DFT results

formula & space group & system & method & remark & result & measured \\
\hline
Ruddlesden-Popper Ba₂SnO₄ & I4/mmm, no. 139 & - & r²SCAN & - & density 6.60 g/cm³; energy above competing phases -30 meV/atom; cohesive energy 5.28 eV/atom & Ba2SnO4 (I4/mmm): density = 6.4 g/cm³ (nanostructure, experimental, nanocrystalline powder, hydrostatic in toluene) \\
CaSbO₂I & P2₁/m, no. 11 & - & r²SCAN & - & energy of formation -1.98 eV per atom & - \\
1T-ZrS₂ & - & (0001) face & rev-vdW-DF2 & - & ionization potential 6.55 eV & ZrS2 (P-3m1): ionisation energy = 6.9 eV (single crystal, (001) face, photoemission threshold) \\
ZrNF & Pmmn & - & HSE06+D3 & - & energy of formation -2.64 eV per atom & - \\
SrLaCuO₄ & I4mm, no. 107 & neutral missing oxygen atom, O-rich growth conditions & r²SCAN & - & defect formation energy 1.59 eV & - \\
K3Na2AlO4 & P1 & - & r²SCAN & - & net moment 0.00 μB per atom & - \\
LuPt₂Si₂ & I4/mmm, no. 139 & - & r²SCAN & - & density 12.33 g/cm³; energy above competing phases 58 meV/atom; cohesive energy 6.01 eV/atom; states at Fermi level 0.53 per eV per atom & - \\
Nb5Ge3 & P63/mcm & - & r²SCAN & - & net moment 0.00 μB per atom & - \\
ZnO doped to 10^18.3 cm⁻³ with lithium and grown at 700 °C in 10^−0.5 bar of hydrogen with the anion chemical potential a fraction 0.9 of the way from the anion-poor to the anion-rich limit & - & - & r2SCAN & hydrogen from H2 or its compound with the anion, whichever gives it the lower chemical potential & Fermi level at 300 K 0.164 eV; acceptor level 0.234 eV; log10 of the solubility per cm³ 20.24; supersaturation -0.629 eV & - \\
CaLuO(BO₃) & Pnma, no. 62 & - & r2SCAN+rVV10 & - & energy of formation -3.42 eV per atom & - \\
configuration 399624 of 1 Cl and 2 Ge on Si(001) & - & - & r²SCAN & - & energy from the start -1.76 eV & - \\
LaPd₃S₄ & Pm-3n, no. 223 & (211) face & r2SCAN+rVV10 & - & surface energy 1.01 J/m² & - \\
Pb2BiF7 & Imm2 & - & PBEsol & - & energy of formation -2.33 eV per atom & - \\
matlockite-type SrBrF & P4/nmm, no. 129 & - & r²SCAN & - & energy of formation -3.39 eV per atom & - \\
Ba₂CuO₂I & C2/m, no. 12 & - & r2SCAN+rVV10 & - & energy of formation -2.14 eV per atom & - \\
BaScSb & I4/mmm, no. 139 & - & r2SCAN+rVV10 & - & density 5.16 g/cm³; energy above competing phases 53 meV/atom; cohesive energy 4.07 eV/atom; states at Fermi level 0.64 per eV per atom & - \\
Be₃Te₂Se & Cmc2₁, no. 36 & (100) face & DD-RSH-CAM, with the vacuum from r2SCAN & - & ionisation energy by DD-RSH-CAM at the most stable face 5.93 eV; electron affinity by DD-RSH-CAM 2.45 eV & - \\
CaPtSi & I4₁md, no. 109 & (112) face & PET-MAD (on structures that it relaxed, not DFT) & - & barrier to splitting gaseous N2 by a learned potential, which relaxed the structures 1.70 eV; barrier to splitting adsorbed N2 by a learned potential, which relaxed the structures 1.89 eV & - \\
polar HfO₂ with an O_3c vacancy next to La and Mg (Δμ(O) = −2 eV) & - & - & r2SCAN (Freysoldt) & Fermi level 2 eV below the conduction edge & formation energy 1.05 eV & - \\
PdAg10Sb & C2/m & - & PBEsol & - & net moment 0.00 μB per atom & - \\
ZnTe, doped with 10^17 cm⁻³ As, grown at 1000 °C with anion share 0.5 & - & - & r2SCAN & in holes, at the solubility limit & log10 of the doping limit per cm³ 20.23 & - \\
Hg₄Se₃S₅O₂₈ & P1, no. 1 & - & HSE06+D3 & - & computed band gap 4.02 eV & - \\
Fe₂TiSi & Fm-3m, no. 225 & (311) face, spin-paired calculation & r²SCAN & - & work function 3.68 eV & - \\
PbInF₇ & P2₁, no. 4 & - & r2SCAN+rVV10 & - & density-of-states mass of the electrons 0.47 mₑ; electron mass in the lightest direction 0.43 mₑ; electron mass in the heaviest direction 0.54 mₑ; electrons' distance to the next band at their edge 2.64 eV; density-of-states mass of the holes 13.17 mₑ; hole mass in the lightest direction 6.26 mₑ & - \\
1T-Sc2CCl2 & P-3m1 & - & G0W0 from r2SCAN & - & least direct gap by G0W0 from r2SCAN 2.28 eV; excess of the least direct gap over the band gap by G0W0 from r2SCAN 0.27 eV & - \\
Ba₃AuH₅ & P6₃/mmc, no. 194 & - & r²SCAN & - & volume 20.1 Å³ per atom & - \\
Li₃LaI₆ & C2/m, no. 12 & tellurium incorporated on the iodine sublattice & r2SCAN+rVV10, against HSE06's band edges & - & defect's donor level, below the conduction-band bottom 3.08 eV; defect's acceptor level, above the valence-band top 1.57 eV; defect's deepest level, from the nearer band edge 1.57 eV & - \\
LaCu₂P₂ & I4/mmm, no. 139 & - & PBEsol & - & density 6.66 g/cm³; states at Fermi level 0.30 per eV per atom & - \\
ordered Na₁.₅Li₀.₅CO₃ & C2/m, no. 12 & - & r²SCAN & - & net moment 0.00 μB per atom & - \\
AlN: AlN with 5 N added, in charge state +2, structure 969ba5 & - & - & PBEsol & - & energy from the start 0.70 eV & - \\
10^17.9 cm⁻³ Si in AlGaN with 38% Al, grown at 1300 °C and Δμ(N) = −1 eV & - & - & r2SCAN (Freysoldt) & - & log10 of the free electrons per cm³ 17.73; log10 of the cation vacancies per cm³, bound ones included 7.787; supersaturation of the donor -0.862 eV & - \\
YRuGe & P4/nmm, no. 129 & (001) face & r²SCAN & - & work function 2.48 eV & - \\